{"formula": "RbFeMo2O8", "sg": "P-3", "xc": "r²SCAN+U", "volume [Å³/atom]": 17.2}
{"formula": "Ni7Mn23O40", "sg": "C2", "xc": "r²SCAN+U", "volume [Å³/atom]": 10.8}
{"formula": "ZnGeN2", "sg": "P3m1", "xc": "r2SCAN meta-GGA", "volume [Å³/atom]": 11.5, "observed": "ZnGeN2 (Pna21): volume = 11.40 Å³/atom (diffraction)"}
{"formula": "Mn2CoB2", "sg": "#127", "xc": "r2SCAN meta-GGA", "volume [Å³/atom]": 9.1}
{"formula": "PtTi2Te4", "sg": "#12", "xc": "r²SCAN+rVV10", "volume [Å³/atom]": 23.8}
{"formula": "Ta2O5(CO2)", "sg": "#140", "xc": "r²SCAN+rVV10", "volume [Å³/atom]": 14.0}
{"formula": "LuMgFe8B2", "sg": "#191", "xc": "r2SCAN meta-GGA", "volume [Å³/atom]": 12.6}
{"formula": "Si2Bi2Se", "sg": "#10", "xc": "r²SCAN+rVV10", "volume [Å³/atom]": 27.6}
{"formula": "Ag4P3", "sg": "#2", "xc": "r²SCAN+rVV10", "volume [Å³/atom]": 18.0}
{"formula": "AgNiPS4", "sg": "#62", "xc": "r²SCAN+rVV10", "volume [Å³/atom]": 18.5}
{"formula": "SrCa4Si2", "sg": "P21/m", "xc": "r2SCAN meta-GGA", "volume [Å³/atom]": 31.3}
{"formula": "CaZr2CN2", "sg": "#164", "xc": "r2SCAN meta-GGA", "volume [Å³/atom]": 13.2}
{"formula": "SrCdAlF7", "sg": "#18", "xc": "r2SCAN meta-GGA", "volume [Å³/atom]": 12.5}
{"formula": "GaNbWS5", "sg": "#186", "xc": "r²SCAN+rVV10", "volume [Å³/atom]": 18.8}
{"formula": "FeCuC", "sg": "#12", "xc": "r2SCAN meta-GGA", "volume [Å³/atom]": 11.2}
{"formula": "HgSeS3", "sg": "P31", "xc": "r2SCAN meta-GGA", "volume [Å³/atom]": 25.7}
{"formula": "Fe9Sn", "sg": "P-1", "xc": "r2SCAN meta-GGA", "volume [Å³/atom]": 12.5}
{"formula": "GaReI6", "sg": "#2", "xc": "r²SCAN+rVV10", "volume [Å³/atom]": 41.1}
{"formula": "PtRh2Se5", "sg": "#2", "case": "no spin", "xc": "r²SCAN+rVV10", "volume [Å³/atom]": 19.5}
{"formula": "AuHfTiO5", "sg": "#60", "xc": "r²SCAN+U", "volume [Å³/atom]": 12.7}
{"formula": "BaRu2O6", "sg": "#162", "xc": "r2SCAN meta-GGA", "volume [Å³/atom]": 14.9}
{"formula": "BaLaFe3O7", "sg": "#35", "xc": "r²SCAN+U", "volume [Å³/atom]": 15.4}
{"formula": "GeSiSe4", "sg": "P21", "xc": "r²SCAN+rVV10", "volume [Å³/atom]": 27.2}
{"formula": "MnFeVO5", "sg": "#62", "xc": "r²SCAN+U", "volume [Å³/atom]": 13.1}
{"formula": "CuC", "sg": "#191", "xc": "r²SCAN+rVV10", "volume [Å³/atom]": 11.7}
{"formula": "LaAu3Zn5", "sg": "#62", "xc": "r2SCAN meta-GGA", "volume [Å³/atom]": 18.3}
{"formula": "AlMo3O6", "sg": "#148", "xc": "r2SCAN meta-GGA", "volume [Å³/atom]": 10.1}
{"formula": "CuAu2GeP2", "sg": "P-1", "xc": "r²SCAN+rVV10", "volume [Å³/atom]": 17.9}
{"formula": "SrBi2NiSe5", "sg": "#12", "xc": "r2SCAN meta-GGA", "volume [Å³/atom]": 27.2}
{"formula": "SrCdGe", "sg": "#62", "xc": "r²SCAN+rVV10", "volume [Å³/atom]": 25.2}
{"formula": "WCu", "sg": "#129", "xc": "r2SCAN meta-GGA", "volume [Å³/atom]": 13.9}
{"formula": "AgTaSb2Te6", "sg": "P-3", "xc": "r²SCAN+rVV10", "volume [Å³/atom]": 29.8}